Simulation summary

calcium metavanadate (CaV2O6) (Fm-3m) by SevenNet-0 (machine-learned potential) => mean atomic volume 11.8 A^3/atom
TiNiSi4 (R-3m), -3% uniaxial strain along [1-100] by SevenNet-0 (machine-learned potential) => mean atomic volume 14.9 A^3/atom
Fe1 Mn1 Ni1 Pt1 (Pmmm), (100) plane strained biaxially by -1% by MACE-MPA-0 (machine-learned potential) (remark: not the ground state) => mean atomic volume 13.0 A^3/atom
zinc-blende CdTe (F-43m), +1% biaxial strain in the (111) plane by bond-order (force field) => mean atomic volume 34.5 A^3/atom [expt.: unstrained CdTe (F-43m): volume = 34.01 Å³/atom (diffraction)]
NiAs-type molybdenum mononitride (P6_3/mmc), -1.5% axial strain in the [0001] direction by PBE => mean atomic volume 10.0 A^3/atom [expt.: unstrained MoN (P63mc): volume = 10.01 Å³/atom (diffraction)]
O6 Si2 Sn1 (C222), (001) plane strained biaxially by +1.6% by rigid-ion Morse (force field) => mean atomic volume 17.0 A^3/atom
Ga3PSb2 (P3m1) by PET-OMAD-S (machine-learned potential) => mean atomic volume 25.5 A^3/atom
α′-Ag3In (Pm-3m) by r²SCAN => mean atomic volume 18.4 A^3/atom [expt.: volume = 17.79 Å³/atom (diffraction)]
C15 ZrCo2 (Fd-3m), spins alternating (001) planes by PBE => mean atomic volume 13.6 A^3/atom [expt.: ZrCo2 (Fd-3m): volume = 13.89 Å³/atom (diffraction)]
Cd2 S1 Se1 (P3m1), +0.5% axial strain in the [11-20] direction by PET-MAD-S 1.6 (machine-learned potential) => mean atomic volume 27.1 A^3/atom
Nd2 O7 V2 (Fd-3m) by PBEsol => mean atomic volume 11.7 A^3/atom
InGa2BN4 (Pm) by PBE => mean atomic volume 11.2 A^3/atom
C1 Pb1 Sn1 Ti1 (P3m1), external pressure of 1 GPa by LDA (remark: doubtful) => mean atomic volume 19.3 A^3/atom
rock-salt PbSe (Fm-3m), +0.8% uniaxial strain along [110] by PBEsol => mean atomic volume 28.5 A^3/atom [expt.: unstrained PbSe (Fm-3m): volume = 28.67 Å³/atom (298 K, diffraction)]
GaMgInO4 (R3m) by SevenNet-0 (machine-learned potential) => mean atomic volume 12.0 A^3/atom
Nb1 O5 Ta1 (I4mm) by r²SCAN => mean atomic volume 18.9 A^3/atom